r²SCAN predicts that Mg$_3$Zr$_4$Al [P4/mmm] has a density of 4.560 g/cm³, a mean distance to the nearest neighbour of 3.006 Å, a lattice constant a of 3.502 Å, a lattice constant c of 13.80 Å and a mean distance from the Zr site to its 14 nearest neighbours of 3.218 Å.
PET-MAD-S 1.6 (machine-learned potential) gives RbLiHgTe$_2$ [I$\bar{4}$m2] a volume of 32.5 Å³/atom.
HSE03 gives magnesium indium selenide (MgIn$_2$Se$_4$) [P$\bar{4}$2m] a computed smallest direct gap of 1.900 eV.
OFR2 predicts that SrPt$_2$Zn$_3$ [P6/mmm] has a density of states within about 0.2 eV of the Fermi level of 0.405 states/eV per atom.
r²SCAN predicts that Ba2Al2P2O [I4/mmm] has a density of states within about 0.2 eV of the Fermi level of 0.338 states/eV per atom.
BEEF-vdW predicts that Ba$_3$Mn$_2$FeO$_9$ [P3m1] (+1.5% biaxial strain in (0001), no Poisson relaxation) has a magnetic moment of 0.27 μB/atom.
HSE06 predicts that Ti2NbCo6Ni3 [R3m] (+1% biaxial strain in the (11-20) plane, other dimensions held) (remark: doubtful: the average over energy may be far from the value at the Fermi level itself, and can even change the other way) has a density of states within about 0.4 eV of the Fermi level of 0.486 states/eV per atom.
SevenNet-0 (machine-learned potential) gives Rb$_2$SrZn$_2$S$_4$ [C2/m] a volume of 27.4 Å³/atom.
LDA predicts that indium(I) selenide (In$_2$Se) [Fmm2] has a volume of 26.0 Å³/atom.
r²SCAN gives MoMnIrGe [F$\bar{4}$3m] (remark: doubtful) a bulk modulus of 214 GPa.
PET-OMat-S (machine-learned potential) predicts that Ga3B2Sb5 [I-4m2] has a formation energy of 0.19 eV/atom.
r²SCAN predicts that Pd$_2$Se [P6$_3$/mmc] (constrained to the Pd$_2$Te lattice) has a mean distance to the nearest neighbour of 2.678 Å and a mean distance from the Se site to its 6 nearest neighbours of 2.678 Å.
PET-MAD-S 1.6 (machine-learned potential) predicts that Hg$_2$Zn$_4$SSe$_5$ [Cm] has a lowest optical phonon at the zone centre (negative if imaginary) of 21.56 cm⁻¹.
As measured, C28H16S2 (P21/c) at ambient pressure has a volume of 10.14 Å³/atom (113 K, diffraction). PET-OMAD-S+D3(BJ) (machine-learned potential) gives C$_{28}$H$_{16}$S$_2$ [P2$_1$/c] (P = 1.5 GPa) a volume of 8.7 Å³/atom.
MACE-MPA-0 (machine-learned potential) gives HfTi$_2$GeO$_8$ [Cmmm] a formation energy of -2.93 eV/atom.
When unstrained Cu2HgGeS4 (high-temperature orthorhombic, Pmn21) is measured, the band gap is 1.6 eV. GGA-PBEsol gives stannite Cu$_2$HgGeS$_4$ (-3% biaxial strain in (110), no Poisson relaxation) (remark: doubtful: the gap is so narrow that the bands may be crossed or inverted) a computed smallest direct gap of 0.122 eV.